Experiment gives ScCuS2 (P3m1) a volume of 18.40 Å³/atom (diffraction). We ran PET-OMat-S+D3(BJ) (machine-learned potential) on ScCuS2 in P3m1 and found that its atomic volume is 17.6 Å3/atom.
When HgZn2Te3 in I-4m2 is calculated with Stillinger-Weber (force field), the elastic stiffness c44 is 19.51 GPa, the Hill-averaged Poisson ratio is 0.337, the longitudinal sound speed in the polycrystalline material is 3.308 km/s, the transverse acoustic velocity vT in polycrystalline form is 1.641 km/s and the Debye temperature from elastic constants is 176.3 K.
We ran r²SCAN on B2 ZrRu in Pm-3m (-3% biaxial strain in the (001) plane) and found that its DOS near EF (about ±0.2 eV) is 0.296 states/eV per atom, its direction-averaged Drude plasma frequency is 5.138 eV, its intraband plasma frequency ωp (E ∥ ab) is 5.257 eV, its free-carrier plasma energy in the c direction is 4.890 eV, its ρ × λ (directional average) is 15.40 10⁻¹⁶ Ω m² and its basal-plane resistivity scaling figure of merit (ρ0λ) is 15.02 10⁻¹⁶ Ω m².
Experimentally, PtSi (Pnma) has a volume of 14.95 Å³/atom (diffraction). We ran PBEsol on orthorhombic PtSi in Pnma and found that its atomic volume is 14.9 Å3/atom.
When anti-La2O3-type Mg3Sb2 is calculated with HSE06@PBE, the calculated minimum direct energy gap is 1.746 eV.
When rhombohedral NaN3 (under uniaxial strain of +3% in the [0001] direction) is calculated with PBEsol, the harmonic mean of the directional hole effective masses is 2.274 m₀, the E_strain is 3.191 meV/atom and the axial stress under uniaxial loading (tensile positive) is 2.424 GPa.
When Ga4PN3 in P-43m is calculated with r²SCAN+D4 (remark: doubtful: the gap is so narrow that the bands may be crossed or inverted), the calculated electronic band gap is 0.14 eV.
When Li2PtCl6 in Fm-3m is calculated with PBEsol, the atomic volume is 23.0 Å3/atom.